Simulation summary

Formula & Symmetry & Case & experiment & Functional & Average volume per atom [Å³/atom] \\
\hline
LiSbOSe & R3m, No. 160 & - & - & vdW-DF-C09 & 17.3 \\
GeSiC₂ & P4̄m2, No. 115 & -0.75% (001) biaxial strain & - & GFN1-xTB (tight binding) & 11.7 \\
NbMo & Cmmm & +1.5% biaxial strain in the (100) plane & - & GGA-PBEsol & 16.6 \\
Li₂PdGa & F4̄3m, No. 216 & - & - & GGA-PBE & 14.2 \\
Sn₇Ge₂Si₇ & P3m1, No. 156 & P = 3 GPa & - & GFN1-xTB (tight binding) & 25.6 \\
Hg3Zn2Se2Te3 & R3m & -1.2% uniaxial strain along [11-20] & - & Stillinger-Weber (force field) & 28.9 \\
bixbyite Ga₂O₃ & - & - & Ga2O3 (C2/m): volume 10.44 Å³/atom (273 K, diffraction) & GGA-PBE & 10.4 \\
LuScAl₂O₆ & Imm2, No. 44 & - & - & SevenNet-l3i5 (machine-learned potential) & 9.9 \\